DFT results

alpha-lithium aluminate
functional: r2SCAN+D3(BJ)-ATM
calculated band gap: 7.57 eV

ZrGe in Fm-3m, (001) surface, 10.8 Å film
functional: PBEsol
work function: 4.39 eV

ordered In0.5Ga0.5Te in #166
functional: PW91
density of states within about 0.2 eV of the Fermi level: 0.451 states/eV per atom
mean Fermi velocity: 8.041 10⁵ m/s

Mo4SeS3Te4, neutral vacancy on the molybdenum sublattice (next to 2 S, 1 Se and 3 Te) in a sheet, periodic cell with 36 atoms
functional: LDA
remark: doubtful: the moment doesn't fit the electron count, so bands are partly filled on this k-mesh
net spin moment of the cell: 1.013 μB
largest spin moment on one atom: 0.189 μB

ordered Hf0.5Zr0.5Si in #26, (010) surface, 15.7 Å thin film
functional: LDA
density of states within about 0.2 eV of the Fermi level: 0.575 states/eV per atom

BeHg2Zn in #4, (001) surface, 12.6 Å thin film
functional: PBE+D3(BJ)
density of states within about 0.2 eV of the Fermi level: 0.319 states/eV per atom

platinum dibismuthide (PtBi2) in #157
functional: PBE
density of states within about 0.4 eV of the Fermi level: 0.424 states/eV per atom

NaLiTaNbO6 in #146
functional: PBEsol
remark: doubtful
hole mass (harmonic mean over directions): 2.221 m_e

MoSSe in #187, neutral antisite sulfur on the selenium sublattice, 24-atom simulation cell, with respect to the elemental phases
functional: LDA
remark: doubtful: it includes the strain energy of another functional's geometry
defect formation energy: -0.58 eV

TlAlPAs in #156, (11-20) surface, 6.2 Å thin film
functional: PBEsol
ionization potential: 5.23 eV

YScN2 in P3m1
functional: BLYP
calculated gap between filled and empty levels: 0.118 eV

MnFeSSe in #25
functional: HSEsol
calculated band gap: 0.00 eV

CdAlGaS4 in #82
functional: HSE03
calculated band gap: 3.43 eV

ordered Sn0.0625Ge0.9375 in #156, neutral vacancy on the germanium sublattice (site 6 of 15), supercell size: 48 atoms, chemical potential limit: Sn-rich
functional: SevenNet-l3i5 (machine-learned potential)
defect formation energy: 1.64 eV

Al2NP in #160, neutral vacancy on the phosphorus sublattice, periodic cell with 28 atoms
functional: PBE
mean outward shift of the defect site's first shell of neighbours: -0.226 Å
largest shift of a host atom: 0.357 Å

rhombohedral Bi in R-3m, (10-11) surface, 15.1 Å film
functional: optB86b-vdW
remark: doubtful
density of states within about 0.2 eV of the Fermi level: 0.224 states/eV per atom

cadmium chloride (CdCl2) in #166, sheet, number of layers: 1
functional: CHGNet 0.3.0+D3(BJ) (machine-learned potential)
cleavage energy: 0.16 J/m²

scandium aluminate (ScAlO3) in #155
functional: PBE
elastic constant C13: 117.0 GPa
elastic constant C33: 311.0 GPa
elastic constant C44: 94.35 GPa

Ti6CN5 in #10, lead-for-titanium substitution (site 2 of 4), substituted fraction x = 1/12
functional: PET-OMat-S (machine-learned potential)
substitution energy: 8.83 eV

stishovite (silica) in #136, (001) surface, 8.1 Å thin film
functional: HSE06@PBE
calculated band gap: 4.55 eV
observed: bulk SiO2 (P42/mnm): optical gap = 8.75 eV (single crystal, 290 K, optical absorption threshold)

B8As4Bi3Sb in #119
functional: PET-OMat-S (machine-learned potential)
volume: 17.0 Å³ per atom

Al5P2As3 in R3m, (11-20) surface, 7.9 Å film
functional: r²SCAN
mean distance to the nearest neighbour: 2.378 Å
distance between the film's outermost nuclei: 6.531 Å
shortest distance between two atoms: 2.310 Å

FeB-type TiSi in Pnma, (010) surface, 9.1 Å film
functional: PBE
density of states at the Fermi level: 0.442 states/eV per atom

V2ClF2Br3, sheet
functional: r2SCAN+rVV10
net moment: 0.50 μB per atom

Mg3SSeTe in #156, neutral vacancy on the magnesium sublattice (next to 1 Se and 3 Te), 54-atom simulation cell, with respect to the elemental phases
functional: PBE
defect formation energy: 3.18 eV

rocksalt barium sulfide, (110) surface, 11.2 Å thin film
functional: PBE
calculated smallest direct gap: 1.710 eV
observed: bulk BaS (NaCl type, Fm-3m): smallest direct gap = 3.94 eV (single crystal, 2 K, direct gap at X point)

PtNiAl2 in #47, (110) surface, 8.5 Å thin film
functional: r²SCAN
work function: 4.87 eV

Ti2Pt6Si7Ge in #1, close dopant pair
functional: r²SCAN
density of states within about 0.4 eV of the Fermi level: 0.441 states/eV per atom
interaction energy of the pair (negative for attraction): -0.058 eV

Sc2AlN3 in #71, (001) surface, 9.2 Å thin film
functional: LAK
remark: doubtful: it includes the strain energy of another functional's geometry
surface energy: 2.76 J/m²

hafnium oxide (HfO2) in #137, (100) surface, 9.0 Å thin film
functional: PW91
electron affinity: 1.76 eV
observed: HfO2 (phase not stated): electron affinity = 2.7 eV

cubic gallium nitride, silicon-for-gallium substitution, substituted fraction x = 1/16
functional: WC
remark: doubtful
substitution energy: -0.31 eV

Li2AgAlN2 in #31, (100) surface, 4.8 Å thin film
functional: HSE06@PBE
remark: doubtful: the cells may differ in a second way, such as a distortion that only some of them made, so their differences needn't come from the stated change
calculated smallest direct gap: 1.783 eV